Formula	Symmetry	System	Theory	Remark	Calculated energy gap [eV]	expt.
HfSnSe4	No. 164	-	DFT-HSE06	-	0.92	-
Sr2RuSnO6	No. 87	+2.4% [100] uniaxial strain	vdW-DF-C09	not the ground state	0.00	-
Lu3GaO6	No. 146	lattice fixed to that of In3GaO6	DFT-HSE06	-	5.82	-
GeZrO4	No. 65	+2% [010] uniaxial strain	SCAN	-	1.90	-
Co5PdNi4	No. 156	(0001) biaxial strain, ε = -0.75%	DFT-PBEsol	-	0.00	-
CuPt-ordered In0.5Al0.5P	-	-	mBJ	-	2.10	In0.5Al0.5P (zincblende random alloy, F-43m): smallest direct gap 2.6 eV (film, low-temperature optical absorption)
PbSi5Ge6	No. 156	+1.5% [0001] uniaxial strain	DFT-PBE	-	0.00	-
Sc4In3N7	No. 12	+2% strain along the [010] axis, no transverse cell relaxation	DFT-PBEsol	-	1.36	-
YAl3Te4	No. 97	lattice fixed to that of YIn3Te4	r2SCAN+rVV10	-	0.00	-
anatase-type ZrO2	-	-3% biaxial strain parallel to (110), zero out-of-plane strain	GW (G0W0 from PBE)	-	5.73	unstrained ZrO2 (phase not stated): band gap 5.8 eV
β-Si3N4	P63/m	-1% uniaxial strain along [1-100]	PBE0@PBE	-	6.37	unstrained Si3N4 (amorphous): band gap 5.0 eV (stoichiometric)
In2AlSbAs2	No. 156	(0001) biaxial strain, ε = +0.8%	PBE0	-	0.00	-
zinc-blende AlAs	F-43m	-	DFT-HSE06	-	2.09	band gap 2.15 eV (zinc blende, 300 K, indirect)
Pb2HfSnO6	No. 12	-	DFT (LDA)	-	2.26	-
Sc3Ga3WO12	R3	-	optB86b-vdW	-	3.24	-
TlGaTe2	No. 166	-	DFT-PBE	-	0.00	TlGaTe2 (I4/mcm): band gap 0.84 eV (thermal gap from electrical transport)
Sn3S4Se2	P3m1	+3.6% biaxial strain in the (0001) plane, other dimensions held	HSE06@PBE	-	1.42	-
Suzuki phase Na6CdCl8	-	-	HSE06@PBE	-	5.40	-
InScO3	R3c	-	revPBE	-	2.78	-
Sc2Te3	-	sheet	DFT-r2SCAN	-	0.93	-
ordered Sc0.75In0.25N	No. 166	under an applied pressure of 20 GPa	DFT-r2SCAN	-	0.96	-
CuYTe2	No. 115	lattice fixed to that of CuBiTe2	PBE+D3(BJ)	-	1.02	unstrained CuYTe2 (low-temperature trigonal, P-3m1): band gap 0.6 eV (ceramic)
ordered Hg0.25Zn0.75S	No. 156	(0001) biaxial strain, ε = +0.75%	HSE06@PBE	-	1.74	-
anatase HfO2	-	under an applied pressure of 9 GPa	DFT-r2SCAN	-	5.08	HfO2 (phase not stated) at ambient pressure: band gap 5.8 eV (approximate value)